Crystal, Symmetry, Method, Predicted energy of the 5d–4f luminescence of Ce³⁺ [eV]
CaSc2O4, Pnma, "an estimate of Ce³⁺'s light (r2SCAN+U ΔSCF and a learned potential's force constants, scaled to measurement)", 2.26
Ca3SiO5, P4/ncc, "an estimate of Ce³⁺'s light (r2SCAN+U ΔSCF and a learned potential's force constants, scaled to measurement)", 2.74
Ca2SiSe4, Pnma, "an estimate of Ce³⁺'s light (PBEsol ΔSCF and a learned potential's force constants, scaled to measurement)", 2.36
LaYI3Br3, R3, "an estimate of Ce³⁺'s light (PBEsol ΔSCF and a learned potential's force constants, scaled to measurement)", 3.30